How well do first-principles methods describe ErCu3Fe4O12 (Im-3)?

Volume: calculated: r2SCAN+U 9.94 Å³/atom | measured: 9.77 Å³/atom (300 K, diffraction)